Calculated properties

Q: What does GW (G0W0@PBE) give for Ge₂SSe in Pmn2₁ (+2.4% biaxial strain in the (010) plane, other dimensions held)?
A: The calculated bandgap is 1.55 eV.
In the lab, unstrained Ge2SSe (alloy, Pnma) shows a band gap of 1.38 eV (polarised absorption and photoreflectance).

Task: estimate the GGA-PBE result for Mn₂CuZn in P4/mmm (remark: not the ground state).
Answer: DOS within ~0.2 eV of E_F 0.929 states/eV per atom, avg. Fermi velocity v_F 2.668 10⁵ m/s, spin polarization near the Fermi level -60.30 % and largest local magnetic moment (spin contribution) 3.218 μ_B

Task: estimate the GGA-PBE result for Ti₃Co₃Ge₂Si in P6̄.
Answer: lattice constant a 6.114 Å, lattice constant c 3.765 Å, ρ 6.726 g/cc, avg. NN distance r_NN 2.424 Å, d_min(Ge–first shell) 2.392 Å and longest Ge–neighbour distance in the first coordination sphere 2.669 Å

Q: What does MACE-MPA-0 (machine-learned potential) give for Mn₂AlBi₃ in P6̄m2 (at 9 GPa)?
A: The volume per atom is 20.5 Å3/atom.

Task: estimate the GGA-PBE result for InGaNSb in Pm.
Answer: DOS within ~0.2 eV of E_F 0.208 states/eV per atom

Task: estimate the GGA-PBEsol result for half-Heusler yttrium platinum bismuth (-3% biaxial strain in the (111) plane).
Answer: E(ε) − E(0) 25.48 meV per atom and average of the two in-plane principal stresses (tension taken as positive) -5.741 GPa

Q: What does PBE+D3(BJ) give for Cu2ClI in P4mm?
A: The hole effective mass (harmonic mean over directions) is 0.653 m₀, the modulus of rigidity (Hill average) is 10.41 GPa, the E_VRH is 27.44 GPa, the C11 is 61.02 GPa and the C12 is 13.46 GPa.

Task: estimate the r²SCAN result for a freestanding sheet of SnS (stannous sulfide) (remark: doubtful: it relaxed to a cell whose proportions differ from the given one's by over 8%).
Answer: electron band mass 0.26 m₀

Q: What does HSE give for KNa₂AgO₂ in I4mm?
A: The calculated E_g^dir is 3.684 eV.

Q: What does r²SCAN give for HfZrO4 in Pc (+0.8% biaxial strain in the (001) plane)?
A: The calculated bandgap is 4.36 eV.

Task: estimate the GGA-PBEsol result for Zn₃S₂Se in R3.
Answer: electron band mass 0.15 m₀

Q: What does SevenNet-l3i5 (machine-learned potential) give for ErZnPb in F-43m (-1.5% biaxial strain in the (001) plane) (remark: not the ground state)?
A: The E(ε) − E(0) is 4.094 meV per atom and the average of the two in-plane principal stresses (tension taken as positive) is -1.838 GPa.

Task: estimate the GGA-PBE result for CdPbSeTe in Pmm2.
Answer: volume per atom 38.5 Å3/atom

Task: estimate the GGA-PBEsol result for W2Mo in Fmmm.
Answer: volume per atom 15.6 Å3/atom

Q: What does GGA-PBEsol give for a sheet of Sn3PbS2Se2 (+4.5% biaxial strain in its plane)?
A: The calculated E_g^dir is 1.300 eV.

Task: estimate the GGA-PBEsol result for NaH in Fm-3m (-0.5% biaxial strain in the (001) plane).
Answer: static ε_r 9.5

Task: estimate the DFT-LDA result for cubic caesium tin bromide in Pm3̄m (remark: doubtful: the gap is so narrow that the bands may be inverted).
Answer: electron band mass 0.06 m₀

Task: estimate the GGA-PBEsol result for CuSrH3 in Pm-3m.
Answer: ρ 5.010 g/cc, avg. NN distance r_NN 2.009 Å, lattice constant a 3.711 Å and mean bond length between the Sr site and its 12 nearest neighbours 2.624 Å

Q: What does GGA-PBEsol give for Fe₃Al (triiron aluminide) in Fm3̄m (at 5 GPa) (remark: doubtful: the average over energy may be far from the value at the Fermi level itself, and can even change the other way)?
A: The DOS within ~0.2 eV of E_F is 0.906 states/eV per atom and the spin polarization near the Fermi level is -23.44 %.

Q: What does HSE06@PBE give for GaAlSb2 in Pm (+0.8% uniaxial strain along [010])?
A: The calculated E_g^dir is 1.019 eV.

Task: estimate the rev-vdW-DF2 result for CdI2-type cobalt dibromide (spins alternating (10-10) planes).
Answer: largest local magnetic moment (spin contribution) 2.247 μ_B and total energy with respect to the ferromagnetically initialised solution -5.25 meV per Co atom
As measured, CoBr2 (hexagonal, P-3m1) has an ordered moment of 2.8 μB (for Co, neutron diffraction).

Q: What does GGA-PBE give for Sr2H2ClBr in P4mm?
A: The electron band mass is 0.53 m₀.

Q: What does GGA-PBEsol give for CoPt in Pm3̄m (on the lattice of CoFe)?
A: The avg. NN distance r_NN is 2.425 Å and the mean bond length between the Pt site and its 8 nearest neighbours is 2.425 Å.

Task: estimate the PET-OMat-S (machine-learned potential) result for Mg₃Cu₃As₄ in P4̄3m (+3% biaxial strain in the (001) plane).
Answer: E(ε) − E(0) 8.420 meV per atom and average of the two in-plane principal stresses (tension taken as positive) 2.262 GPa